Computed values

Compound & Symmetry & Case & Functional & Remark & Result & expt. \\
\hline
ordered Mg0.2Zn0.8 & I4/m, #87 & - & rMS-RPBEl & - & DOS within ~0.2 eV of EF 0.306 states/eV per atom & - \\
C3 Nb1 Ru1 W1 & Amm2, #38 & - & PBEsol & - & DOS within ~0.2 eV of EF 0.286 states/eV per atom; GH 221.4 GPa; E_Hill 550.5 GPa; Drude plasma energy ħω_p averaged over directions 3.030 eV; ρ0λ averaged over transport directions 19.84 10⁻¹⁶ Ω m²; Poisson's ratio (Hill) 0.243 & - \\
TaW2Ru & F-43m & - & PBEsol & - & DOS within ~0.2 eV of EF 0.743 states/eV per atom; GH 123.5 GPa; E_Hill 325.3 GPa; elastic stiffness coefficient c11 456.6 GPa; elastic stiffness coefficient c12 216.2 GPa; elastic stiffness coefficient c44 125.8 GPa & - \\
Cd2SeTe & I-42d & at 0.5 GPa & SevenNet-0+D3(BJ) (machine-learned potential) & - & mean atomic volume 31.2 Å³ per atom & - \\
Al2 As3 In1 & Imm2, #44 & - & LDA (VWN) & - & calculated band gap 0.87 eV & - \\
ordered Ga0.75Al0.25As0.5Sb0.5 & P3m1, #156 & - & HSE06 & - & calculated band gap 0.23 eV & - \\
Ca5 O6 Sr1 & C2/m, #12 & -1.5% biaxial strain in the (001) plane & G0W0+BSE & - & RI at 589 nm (incl. excitons) 1.939 & - \\
Pt1 S8 Sn1 Zr2 & P3m1, #156 & - & r2SCAN+D3(BJ) & - & mean atomic volume 21.7 Å³ per atom & - \\
Al1 C2 Ru1 Ti4 & P-6m2, #187 & on the lattice of Zr4RuAlC2 & PBEsol & - & DOS within ~0.2 eV of EF 0.716 states/eV per atom & - \\
Cu2 Mg3 Ni1 Y6 & Cmmm, #65 & +1% biaxial strain in the (010) plane & HSE06 & - & mean atomic volume 24.7 Å³ per atom & - \\
cubic stannic oxide & Pa-3, #205 & +1% uniaxial strain along [111] & PBEsol & - & mean atomic volume 11.2 Å³ per atom & unstrained SnO2 (P42/mnm): volume 11.91 Å³/atom (diffraction) \\
ordered YHf0.75Zr0.25P & C2/m, #12 & - & PET-OMat-S (machine-learned potential) & - & lowest ω_opt(Γ) (< 0 if imaginary) 47.06 cm-1 & - \\
NaLi2AlF6 & R-3 & - & r2SCAN0 & - & mean atomic volume 10.2 Å³ per atom & - \\
ordered Ta0.5Nb0.5Au4 & Cmmm, #65 & - & PBEsol & doubtful: it relaxed to a cell whose proportions differ from the given one's by over 8% & DOS within ~0.4 eV of EF 0.477 states/eV per atom; maximum zone-centre phonon frequency ω_max of the modelled cell 208.2 cm-1; ΔH_mix relative to TaAu4 (I4/mmm) and NbAu4 (I4/mmm) -0.820 meV atom⁻¹ & - \\
Hf1 O8 Si2 Sn1 & C2/m, #12 & - & r2SCAN & - & hole conductivity effective mass (directional harmonic mean) 1.516 m_e; GH 142.4 GPa; E_Hill 362.3 GPa; Poisson's ratio (Hill) 0.272; vL (polycrystal) 8.255 km/s & - \\
InAl3P2SbAs & Cm & - & HSE06 & - & maximum zone-centre phonon frequency ω_max of the modelled cell 394.8 cm-1; ΔH_mix relative to InAl3P2Sb2 (Cmm2) and InAl3P2As2 (Cmm2) 11.94 meV atom⁻¹ & - \\